DFT results

Within r2SCAN, Sr3FeRhO7 (I4mm) is found to have a net spin moment of 0.41 μB per atom. 1:2 ordered perovskite barium nickel niobate was studied in r²SCAN+U, where its net spin moment equals 0.00 μB per atom. When it is measured, the saturation moment per atom is 0.1467 μB (polycrystal, in a saturating field, 1.4 K, high-field DC magnetization). Ni2Co3O8 (C2/m) was studied in r2SCAN, where its net spin moment equals 0.00 μB per atom. Within r2SCAN, Sr2MgReO6 (I4/m) is found to have a net spin moment of 0.10 μB per atom. strontium iron oxide (Sr3Fe2O7) (I4/mmm, no. 139) was studied in r2SCAN, where its net spin moment equals 0.00 μB per atom. BaFe2P4O14 (P-1, no. 2) was studied in r²SCAN+U, where its net spin moment equals 0.00 μB per atom. Within r²SCAN+U, Mg5Ni3O8 (R-3m) is found to have a net spin moment of 0.00 μB per atom. nickel palladium telluride (NiPdTe2) (Immm, no. 71) was studied in r²SCAN+rVV10, where its net spin moment equals 0.00 μB per atom.